monoclinic Sn2Ge2SSe3 (space group #6) was studied in revPBE, where its electron effective mass equals 0.30 electron masses.
tetragonal YGaN2 (space group #123) (on the lattice of YInN2) was studied in LDA (VWN), where its mean Fermi velocity equals 3.300 10⁵ m/s.
Within PET-OMAD-S (machine-learned potential), B20 CoSi (space group P213) (remark: without LO-TO splitting) is found to have a highest zone-center phonon of 434 cm⁻¹. Measurements on CoSi (P213) find a highest zone-centre phonon of 420 cm⁻¹ (single crystal, infrared reflectivity).
CuPt-ordered InGaP2 was studied in PBE, where its lowest optical phonon at the zone centre (negative if imaginary) equals 64.23 cm⁻¹.
orthorhombic SiGe (space group #44) was studied in PBEsol, where its volume equals 21.3 Å³ per atom.
Within PBEsol, monoclinic HfMoTi2O8 (space group #12) is found to have a density of states within about 0.4 eV of the Fermi level of 0.335 states/eV per atom, a spin polarisation near the Fermi level of 54.90 % and a largest spin moment on one atom of 1.294 μB.
trigonal Cd4Se3Te (space group #156) was studied in PBE (remark: doubtful: the gap is so narrow that the bands may be crossed or inverted), where its theoretical smallest direct gap equals 0.094 eV.
Within SevenNet-0 (machine-learned potential), a sheet of BO2N (remark: without LO-TO splitting) is found to have a highest zone-center phonon of 1043 cm⁻¹.
monoclinic Ta3NbO10 (space group #6) was studied in LDA, where its formation energy equals -2.97 eV per atom.
rhombohedral Ga2Al3P3As2 (space group #160) (+2.25% uniaxial strain along [0001], other dimensions held) was studied in PBE, where its mean distance to the nearest neighbour equals 2.432 Å, its shortest distance from As to its first shell of neighbours equals 2.456 Å and its longest distance from As to its first shell of neighbours equals 2.525 Å.
Within PBEsol, monoclinic ScCu2InO4 (space group #12) (+3% uniaxial strain along [001], other dimensions held) (remark: doubtful) is found to have a mean electronic relative permittivity of 5.707 and a long-wavelength refractive index (mean over directions) of 2.389.
cubic bismuth antimonide (space group #225) was studied in PET-OMat-S (machine-learned potential), where its energy relative to the R3m structure equals 47.07 meV/atom.